DFT results

Q: What does MS2 give for TaZrNbO₆ [P3m1, No. 156]?
A: The theoretical band gap is 0.00 eV.

Q: What does PBE0 give for Al4AsP3 [P-43m] (-0.75% biaxial strain in the (111) plane)?
A: The theoretical band gap is 2.62 eV.

Q: What does PW91 give for LaTiSr₂O₆ [Fm3̄m, No. 225]?
A: The theoretical band gap is 0.00 eV.

Task: estimate the GGA-PBEsol result for FeBiSc₂O₆ [Cm, No. 8].
Answer: theoretical band gap 1.07 eV

Task: estimate the GW (G0W0 from PBE) result for ordered Cs₀.₅Rb₀.₅Cl [P4/mmm, No. 123].
Answer: theoretical band gap 7.60 eV

Task: estimate the GGA-PBEsol result for Rb3Sb2Cl9 [P321] (on the lattice of Cs3Sb2Cl9).
Answer: theoretical band gap 2.25 eV

Q: What does LDA+U give for CuGaO2 [P3m1] (+1% biaxial strain in the (0001) plane)?
A: The theoretical band gap is 0.00 eV.
Experiment gives unstrained CuGaO2 (delafossite) an optical gap of 3.6 eV (direct absorption edge).

Q: What does GGA-PBE give for Nb2MnB2 [P4/mbm]?
A: The theoretical band gap is 0.00 eV.

Task: estimate the GW (G0W0 from PBE) result for BiNbO4 [Cmmm].
Answer: theoretical band gap 2.06 eV
Measurements on BiNbO4 (phase not stated) find a band gap of 3.5 eV.

Task: estimate the HSE result for B20 RuGe [P213] (+2% biaxial strain in the (111) plane) (remark: doubtful: the step to a band edge, which was taken from another method's bands, may not hold here).
Answer: theoretical band gap 0.55 eV
As measured, unstrained RuGe (B20 cubic, P213) has a band gap of 0.15 eV (ceramic, electrical resistivity).

Task: estimate the HSE result for a freestanding sheet of GeSSe (-1.2% in-plane uniaxial strain perpendicular to the shortest lattice vector).
Answer: theoretical band gap 0.52 eV

Q: What does HSE06@PBE give for MoSeTe [P6̄m2, No. 187]?
A: The theoretical band gap is 1.10 eV.